DFT results

Within r2SCAN, Mn4SiO10 (space group P-421m) is found to have an elastic shear modulus of 140 GPa and a modulus of elasticity of 357 GPa.

VCr4CuS8 (space group F-43m, cubic) was studied in r2SCAN, where its elastic shear modulus equals 42 GPa and its modulus of elasticity equals 109 GPa.

Within PBEsol, low quartz (silica) is found to have an elastic shear modulus of 40 GPa and a modulus of elasticity of 85 GPa. Experiment gives it a shear modulus of 44.3 GPa (295 K, Voigt-Reuss-Hill average of measured elastic constants) and a Young's modulus of 95.6 GPa (single crystal, Hill average of measured single-crystal constants).

GaCr3Ti3Ge2 (space group Pnma, orthorhombic) was studied in r2SCAN, where its elastic shear modulus equals 76 GPa and its modulus of elasticity equals 185 GPa.

Within PBEsol, GaZnMn6Nb4 (space group P-3m1, trigonal) is found to have an elastic shear modulus of 68 GPa and a modulus of elasticity of 186 GPa.

RhCoGe (space group Pnma, orthorhombic) was studied in r2SCAN, where its elastic shear modulus equals 58 GPa and its modulus of elasticity equals 157 GPa.

BeB2CN4 (space group I-42m) was studied in r2SCAN, where its elastic shear modulus equals 357 GPa and its modulus of elasticity equals 807 GPa.

Co3Y4IO14 (space group R-3m, rhombohedral) was studied in r2SCAN+U, where its elastic shear modulus equals 86 GPa and its modulus of elasticity equals 220 GPa.